Simulation summary

Cs3 Nb1 O8 (I-42m, no. 121) by MACE-MPA-0 (machine-learned potential) (remark: without LO-TO splitting) -> highest optical phonon frequency at Γ 818 cm-1 [measured: highest zone-centre phonon 835 cm⁻¹ (powder, room-temperature Raman)]
As1 Ga4 P3 (Pm, no. 6) by PET-MAD-S 1.6+D3(BJ) (machine-learned potential) -> modulus of rigidity (Hill average) 48.03 GPa, Hill Young's modulus E_H 119.5 GPa, Voigt-Reuss-Hill Poisson ratio ν_VRH 0.244, empirical Vickers hardness estimate 7.252 GPa, longitudinal wave velocity of the polycrystalline aggregate 5.608 km s⁻¹, polycrystalline shear wave velocity 3.262 km s⁻¹
Ag1 Al1 Li4 Pt2 (R-3m, no. 166) by rev-vdW-DF2 -> N(E) within ~0.2 eV of E_F 0.268 states/eV per atom
Ge2 Si1 (C2/m, no. 12) by PET-MAD-S 1.6 (machine-learned potential) -> minimum optical phonon frequency ω_min at the Γ point (imaginary modes negative) 91.19 cm-1
Ba1 Hf1 Zn2 (P4/mmm, no. 123), +2% axial strain in the [110] direction by DFT (PBEsol) (remark: doubtful) -> average electron speed at the Fermi level 4.032 10⁵ m/s, energy difference ΔE with respect to the unstrained lattice 2.559 meV atom⁻¹
CsNbF6 (R-3) by DFT (PBE) (remark: doubtful) -> unit-cell parameter c 8.459 Å [measured: a = 7.866, c = 8.162 Å (diffraction structure determination)]
Pb3Se2Te (Immm), -1.6% uniaxial strain along [010] by PET-OMat-S (machine-learned potential) -> atomic volume 31.4 Å³ per atom
Mo6 Ta1 W1 (Pm, no. 6) by DFT (PBEsol) -> a-axis length 2.732 Å, cell parameter along the b axis 4.459 Å, unit-cell parameter c 10.32 Å, mass per unit volume 12.47 g/cm³, avg. NN distance r_NN 2.700 Å, conventional unit-cell parameter β 94.81 degrees
Zr4Al3C6 (P63/mmc) by MACE-MPA-0 (machine-learned potential) -> atomic volume 12.4 Å³ per atom
CoNi3O4 (P2/m), +1.5% uniaxial strain along [100] by DFT (PBEsol) -> calculated VBM–CBM gap 0.00 eV
GeTe (germanium telluride) (Fm-3m, no. 225), fixed MnTe cell by CHGNet 0.3.0 (machine-learned potential) -> elastic stiffness constant C11 142.1 GPa, elastic stiffness constant C12 52.79 GPa, elastic stiffness constant C44 0.15 GPa
zincblende zinc telluride, under uniaxial strain of +3% in the [110] direction, other dimensions fixed by DFT (r2SCAN) -> energy difference ΔE with respect to the unstrained lattice 6.768 meV atom⁻¹, σ (uniaxial, tension positive) 2.495 GPa
C2 Ta1 Ti1 (Pmmn, no. 59) by PET-MAD-S 1.6 (machine-learned potential) -> atomic volume 10.7 Å³ per atom
PtPdGeSi (Cm) by DFT (PBE) -> N(E) within ~0.4 eV of E_F 0.260 states/eV per atom
Al2 As1 P1 (R3m, no. 160) by DFT (LDA) -> calculated E_g^dir 2.118 eV
Hf1 O8 W3 (P2/m, no. 10) by DFT (PBE) -> mass per unit volume 10.10 g/cm³, avg. NN distance r_NN 1.998 Å, a-axis length 4.970 Å, cell parameter along the b axis 2.864 Å, unit-cell parameter c 9.910 Å, conventional unit-cell parameter β 90.86 degrees
Cu2 Ga1 In1 Se4 (I-4, no. 82) by SevenNet-l3i5 (machine-learned potential) -> atomic volume 24.0 Å³ per atom
NbC (Fm-3m), on the lattice of VC by DFT (PBE) -> N(E) within ~0.2 eV of E_F 0.293 states/eV per atom, average electron speed at the Fermi level 9.454 10⁵ m/s, modulus of rigidity (Hill average) 351.4 GPa, Hill Young's modulus E_H 903.7 GPa, elastic stiffness constant C11 1566 GPa, elastic stiffness constant C12 272.6 GPa [measured: unstrained NbC (cubic, Fm-3m): shear modulus 200 GPa (293 K), Young's modulus 500 GPa (300 to 700 K)]
cubic hafnium oxide by hybrid DFT (HSE06) -> calculated VBM–CBM gap 5.42 eV [measured: HfO2 (monoclinic, P21/c): band gap 5.8 eV]
emplectite CuBiS2 by hybrid DFT (HSE06) -> calculated E_g^dir 1.403 eV [measured: band gap 1.65 eV (approximate value)]
B1 yttrium arsenide by PET-OMAD-S (machine-learned potential) (remark: without LO-TO splitting) -> highest optical phonon frequency at Γ 182 cm-1
C3 Ge2 Si5 (R3m, no. 160) by DFT (LDA) (remark: doubtful: it includes the strain energy of another functional's geometry) -> formation enthalpy 0.28 eV per atom
Ca1 Cd1 S3 Zn1 (P3m1, no. 156) by HSE06@PBE -> calculated VBM–CBM gap 2.44 eV
C2 Ge1 Pb1 (P-6m2, no. 187) by r2SCAN+rVV10 -> conduction-band effective mass 0.13 m_e
2H-tin disulfide by DFT (PBE) -> calculated E_g^dir 1.232 eV [measured: smallest direct gap 2.88 eV (CdI2 type, single crystal, forbidden direct transitions, optical absorption)]
Al4 As3 Ga2 Sb3 (Cm, no. 8) by DFT (PBEsol) -> a-axis length 18.14 Å, cell parameter along the b axis 4.187 Å, unit-cell parameter c 8.384 Å, mass per unit volume 4.489 g/cm³, avg. NN distance r_NN 2.510 Å, conventional unit-cell parameter β 103.3 degrees
Cd1 S2 Zn1 (P3m1, no. 156), (0001) in-plane biaxial strain of +2.4% by Stillinger-Weber (force field) -> atomic volume 22.8 Å³ per atom
Na1 Nb1 S1 Se1 (P-6m2, no. 187), -1.5% axial strain in the [0001] direction by PBE+rVV10L -> m_h* (harmonic average over directions) 0.643 m_e
tetragonal zirconia, +2.4% biaxial strain parallel to (001), zero out-of-plane strain by DFT (PBEsol) (remark: without LO-TO splitting) -> highest optical phonon frequency at Γ 614 cm-1 [measured: unstrained ZrO2 (tetragonal, P42/nmc): highest zone-centre phonon 648 cm⁻¹ (powder, Raman spectroscopy)]
Ga1 Sb1 Se2 Te1, atomically thin sheet, isotropic in-plane strain of -0.5% by DFT (LDA) -> D(E_F) 0.138 states/eV per atom, energy difference ΔE with respect to the unstrained lattice 0.501 meV atom⁻¹, avg. in-plane σ_2D (tension > 0) -0.536 N/m
Na2MoO4 (sodium molybdate) (Fd-3m, no. 227), +0.5% axial strain in the [001] direction by LAK -> atomic volume 13.2 Å³ per atom [measured: unstrained Na2MoO4 (Fd-3m): volume 13.50 Å³/atom (298 K, diffraction)]
Al2 Ga1 P2 Sb1 (Imm2, no. 44) by PBE+D3(BJ) (remark: doubtful: it includes the strain energy of another functional's geometry) -> formation enthalpy -0.33 eV per atom